crystal & symmetry & theory & heat of formation [eV/atom] & measured \\
\hline
Cu$_{2}$ZnSiSe$_{4}$ & Pmm2, orthorhombic & r2SCAN+rVV10 & -0.42 & - \\
CsK2TbCl6 & R3 & DFT (PBEsol) & -2.19 & - \\
Li$_{2}$CdGeTe$_{4}$ & I$\bar{4}$2m, tetragonal & r2SCAN+rVV10 & -0.58 & - \\
CsCl-type IrGa & Pm-3m & DFT (r2SCAN) & -0.43 & formation enthalpy -86.6 kJ/mol (give or take 0.019, by direct synthesis calorimetry) \\
Tl17O7Br3 & P63/mmc & r2SCAN+rVV10 & -0.72 & - \\
Nb$_{2}$In$_{7}$C & R$\bar{3}$m, rhombohedral & DFT (r2SCAN) & -0.19 & - \\
ThNiH$_{4}$ & F$\bar{4}$3m, cubic & DFT (r2SCAN) & -0.44 & - \\
CaGeO$_{3}$ & R$\bar{3}$c, rhombohedral & hybrid DFT (HSE06) & -2.29 & CaGeO3 (triclinic, P-1): formation enthalpy -2.6642 eV/atom (298 K) \\
Rb$_{3}$Lu$_{2}$(AsO$_{4}$)$_{3}$ & P$\bar{1}$, triclinic & DFT (r2SCAN) & -2.29 & - \\
KMg$_{2}$Zn$_{2}$P$_{3}$ & R$\bar{3}$m, rhombohedral & DFT (PBEsol) & -0.52 & - \\
ScTiN$_{2}$ & I4$_{1}$/amd, tetragonal & DFT (r2SCAN) & -2.04 & - \\
CaAlSiH & P4/nmm & DFT (PBEsol) & -0.43 & - \\